Calculated properties

crystal & symmetry & system & functional & remark & result & experiment \\
\hline
In2GaSb3 & Imm2 & - & PET-OMAD-S (machine-learned potential) & - & cell volume per atom 32 A^3/atom & - \\
hexagonal Mo₂Co₃Pt & P-6m2 & - & EAM (force field) & without LO-TO splitting & highest phonon wavenumber at q = 0 (without LO–TO splitting) 268 cm⁻¹ & - \\
monoclinic SrCaPt₂Ga & C2 & - & r2SCAN & - & electronic DOS in a window of about ±0.4 eV centered on the Fermi energy 0.397 states/eV per atom; frequency of the highest optical mode at Γ in the computed cell 218.2 cm⁻¹; formation energy referenced to the Immm phases of Ca₂Pt₂Ga and Sr₂Pt₂Ga 9.985 meV per atom & - \\
MoSi & Pm-3m & - & LDA & without LO-TO splitting & highest phonon wavenumber at q = 0 (without LO–TO splitting) 291 cm⁻¹ & - \\
rhombohedral AlB₃N₃As & R3m & - & HSE06 & - & calculated E_gap 0.0 eV & - \\
rhombohedral Sn₂InN & R3m & - & r2SCAN & - & wavenumber of the lowest-lying optical phonon at the Brillouin zone centre (negative if imaginary) -48.51 cm⁻¹ & - \\
trigonal Hf₂V₄CN₅ & P3m1 & in the Hf₂Ti₄CN₅ lattice & r2SCAN & - & calculated E_gap 0.0 eV & - \\
tetragonal MgRu₂Al₃ & P4/mmm & - & r2SCAN & - & calculated E_gap 0.0 eV & - \\
hexagonal Nb₄GePN₂ & P-6m2 & - & PET-OMat-S (machine-learned potential) & - & modulus of rigidity (Hill average) 80.53 GPa; E_VRH 212.6 GPa; elastic constant C11 265.9 GPa; elastic constant C12 128.4 GPa; elastic constant C13 178.0 GPa; elastic constant C33 288.4 GPa & - \\
rhombohedral ordered Al₀.₂Ga₀.₈As & R3m & - & DD-PBE0+SOC & - & calculated E_gap 1.0 eV & Al0.2Ga0.8As (alloy, F-43m): band gap = 1.7 eV (film, host layers of quantum well solar cell) \\
trigonal Al₃PAs₂ & P3m1 & biaxial ε∥ = +1.6%, (0001) plane & HSE06 & - & calculated E_gap 2.1 eV & - \\
rhombohedral VB₂ (vanadium diboride) & R-3m & - & HSE12s+SOC & - & cell volume per atom 8 A^3/atom & VB2 (P6/mmm): volume = 7.82 Å³/atom (diffraction) \\
monoclinic ordered Al₂Se₁.₅S₁.₅ & Cm & - & rVV10 & - & E_form -1.0 eV per atom & - \\
Sr2PtO4 & Cmmm & - & LDA & - & me* 1.44 m0 & - \\
orthorhombic NiAu₂CuSn₂ & Immm & pressurized to 16 GPa & TPSS & - & electronic DOS in a window of about ±0.2 eV centered on the Fermi energy 0.369 states/eV per atom & - \\
orthorhombic Zr₂AgIn & Cmmm & - & LDA & - & electronic DOS in a window of about ±0.2 eV centered on the Fermi energy 0.834 states/eV per atom; average band velocity magnitude at EF 4.598 10⁵ m/s & - \\